| Crystal | Symmetry | Case | Method | Remark | Result | experimental value |
|---|---|---|---|---|---|---|
| fcc Ru | - | - | DFT (r2SCAN) | - | cell volume per atom 14 Å³/atom | Ru (P63/mmc): volume 13.57 Å³/atom (diffraction) |
| Zr₃Ge₃Si₆N₁₆ | P1 | - | DFT (r2SCAN) | doubtful | reciprocal of the direction-averaged inverse hole effective mass 2.466 mₑ | - |
| NaCl-type YS | - | at 4.5 GPa | PET-OMAD-S (machine-learned potential) | - | cell volume per atom 19 Å³/atom | YS (Fm-3m) at ambient pressure: volume 20.65 Å³/atom (diffraction) |
| B20 FeSi | - | - | revPBE | doubtful: it includes the strain energy of another functional's geometry | formation enthalpy -0.5 eV per atom | formation enthalpy -19 kcal/mol (298 K) |